First-principles data

r2SCAN+rVV10 run on Zn2O(CN2) (space group P3m1) finished: mean atomic volume = 12 Å3/atom
r²SCAN run on Mn2Cu (space group Immm) finished: mean atomic volume = 13 Å3/atom
r²SCAN run on Ca2CuZn2N3 (space group C2/m), spin-restricted finished: mean atomic volume = 16 Å3/atom
r2SCAN+rVV10 run on ZrCoNi2P (space group Pmm2) finished: mean atomic volume = 13 Å3/atom
r²SCAN run on K4BN2Cl (space group Pm) finished: mean atomic volume = 24 Å3/atom
r²SCAN run on YCo3Ag3 (space group Cmcm) finished: mean atomic volume = 16 Å3/atom
r2SCAN+rVV10 run on ZnPtS2 (space group P42/mmc) finished: mean atomic volume = 19 Å3/atom
r²SCAN run on MnZn2As2 (space group R-3m) finished: mean atomic volume = 19 Å3/atom
r²SCAN run on In3W2O10 (space group I222) finished: mean atomic volume = 13 Å3/atom
r²SCAN run on Ti2Cr2AlC3 (space group P63/mmc) finished: mean atomic volume = 11 Å3/atom
r²SCAN run on CaMgTe2 (space group R-3m) finished: mean atomic volume = 29 Å3/atom
r²SCAN run on Sr3ZrSe5 (space group C2/c) finished: mean atomic volume = 31 Å3/atom
r²SCAN run on KAlBi (space group P21/m) finished: mean atomic volume = 35 Å3/atom
r²SCAN run on CsAg2F5 (space group C2/c) finished: mean atomic volume = 19 Å3/atom
r2SCAN+rVV10 run on Sc4Se5 (space group P-1) finished: mean atomic volume = 22 Å3/atom
r²SCAN run on BaLa5Ir3 (space group C2/m) finished: mean atomic volume = 35 Å3/atom
r²SCAN run on V4Si (space group Cmmm) finished: mean atomic volume = 13 Å3/atom
r2SCAN+rVV10 run on Fe2Ga2Te5 (space group P4) finished: mean atomic volume = 30 Å3/atom
r²SCAN run on MnIrB (space group Amm2) finished: mean atomic volume = 11 Å3/atom
r2SCAN+U run on Y2MnMoO6 (space group P21/c) finished: mean atomic volume = 12 Å3/atom
r²SCAN run on MoFeSi (space group P-62m) finished: mean atomic volume = 13 Å3/atom
r²SCAN run on CaNiSnN2 (space group Pm) finished: mean atomic volume = 13 Å3/atom
r2SCAN+rVV10 run on TaCN3 (space group R32) finished: mean atomic volume = 10 Å3/atom
r²SCAN run on B20 MnSi finished: mean atomic volume = 12 Å3/atom; vs lab value: volume 11.82 Å³/atom (diffraction)